V2MoO8 (Cmm2, no. 35), +1.5% uniaxial strain parallel to [100]
functional: PBEsol+U
calculated electronic band gap: 1.1 eV

RbPaF6 (Cmme), at 5 GPa
functional: PBE0
calculated electronic band gap: 7.2 eV

RbAuSe (Cmcm, no. 63)
functional: GW (G₀W₀@PBE)
calculated electronic band gap: 2.8 eV

pyrochlore-type La2Zr2O7, +1% (001) biaxial strain
functional: r²SCAN
calculated electronic band gap: 4.5 eV

TaRu (P4/mmm), +0.5% biaxial strain in the (100) plane
functional: PBEsol+DMFT
calculated electronic band gap: 0.0 eV

BiSbSe3 (P21/m, no. 11)
functional: GW (G₀W₀@r2SCAN)
calculated electronic band gap: 0.9 eV

AlPd3 (Pm-3m, no. 221)
functional: HSE
calculated electronic band gap: 0.0 eV

SiC (P3m1)
functional: HSE
calculated electronic band gap: 2.7 eV
experimental value: SiC (α (wurtzite), P63mc): band gap 3.3 eV (indirect)

NiAgPd2In2 (P3m1, no. 156)
functional: HISS
calculated electronic band gap: 0.0 eV

SbAlCl6 (C2/m, no. 12)
functional: HSE06+D3
calculated electronic band gap: 4.6 eV

V2WSiGe5 (P1), -3.6% uniaxial strain along [010]
functional: LDA
calculated electronic band gap: 0.0 eV

Mg3Pt2In2 (R-3m, no. 166)
functional: HSE
calculated electronic band gap: 0.0 eV

Cr2Au5Si (Pbam, no. 55)
functional: HISS
remark: not the ground state
calculated electronic band gap: 0.0 eV

Cd6TiO8 (Fm-3m, no. 225)
functional: HSE
calculated electronic band gap: 1.6 eV

Sc2SeTe2 (R3m, no. 160)
functional: HSE
calculated electronic band gap: 1.0 eV

epsilon-Co (P4132, no. 213), -3.6% (001) biaxial strain
functional: HSE
calculated electronic band gap: 0.0 eV
experimental value: unstrained Co (P63/mmc): band gap 0 eV (a metal, no gap)

C18H19I2FeN6O3S2 (Cc, no. 9)
functional: RS-DDH
calculated electronic band gap: 2.4 eV

BeHg4Se5 (I-4), +1.6% biaxial strain in the (100) plane, other dimensions held
functional: HSE
calculated electronic band gap: 0.5 eV

BaZrV2O8 (P-3m1, no. 164)
functional: HSE
calculated electronic band gap: 4.5 eV

Hg4P6N12S (I-43m, no. 217)
functional: GW (G₀W₀@r2SCAN)
calculated electronic band gap: 3.4 eV

monoclinic Cu2GeS3, shear strain of +3.38% between the [001] and [010] directions
functional: HSE
calculated electronic band gap: 1.4 eV
experimental value: unstrained Cu2GeS3 (Cc): band gap 1.59 eV (exciton photoluminescence)

Ba2LaTaO6 (R-3)
functional: RS-DDH
remark: doubtful: the cells may differ in a second way, such as a distortion that only some of them made, so their differences needn't come from the stated change
calculated electronic band gap: 5.6 eV

body-centered cubic W
functional: r²SCAN
calculated electronic band gap: 0.0 eV
experimental value: band gap 0 eV (a metal, no gap)

Na2MnTeO6 (R3, no. 146), ferromagnetic (0001) planes stacked antiferromagnetically
functional: HSE
calculated electronic band gap: 4.0 eV